{"compound": "tetragonal La2FeAlO6", "space_group": "#123", "method": "GGA-PBEsol", "remark": "doubtful", "largest on-site spin moment [μ_B]": 2.365}
{"compound": "ZnSiO3", "space_group": "Imm2", "system": "started as Imm2", "method": "rigid-ion Morse (force field)", "volume per atom [A^3/atom]": 9, "experiment": "ZnSiO3 (C2/c): volume = 11.05 Å³/atom (diffraction)"}
{"compound": "zinc-blende SiGe", "space_group": "#216", "method": "r2SCAN meta-GGA", "volume per atom [A^3/atom]": 21}
{"compound": "thortveitite-type cadmium diarsenate", "space_group": "#12", "method": "HSE06 hybrid DFT", "computed direct band gap [eV]": 4.080}
{"compound": "rock-salt titanium(III) nitride", "system": "ε_biax = +3% in the (110) plane", "method": "GFN1-xTB (tight binding)", "lowest zone-centre optic mode frequency (negative when imaginary) [cm^-1]": 215.2}
{"compound": "In2Ga2NAs3", "space_group": "R3m", "method": "PET-OMat-S (machine-learned potential)", "elastic constant C44 [GPa]": 18.92, "polycrystalline Poisson's ratio ν (Hill average)": 0.308, "empirical Vickers hardness estimate [GPa]": 4.101, "longitudinal acoustic velocity (polycrystalline average) [km/s]": 4.228, "polycrystalline shear wave velocity [km/s]": 2.229, "θD^el [K]": 260.6}
{"compound": "CdH2O2", "space_group": "P-3m1", "system": "+1.5% uniaxial strain along [11-20]", "method": "r2SCAN+rVV10", "volume per atom [A^3/atom]": 10, "experiment": "unstrained CdH2O2 (Cm): volume = 9.85 Å³/atom (diffraction)"}
{"compound": "In3GaN4", "space_group": "Cm", "method": "GGA-PBEsol", "mean distance d_avg of the 4 nearest atoms from the N site [angstrom]": 2.109}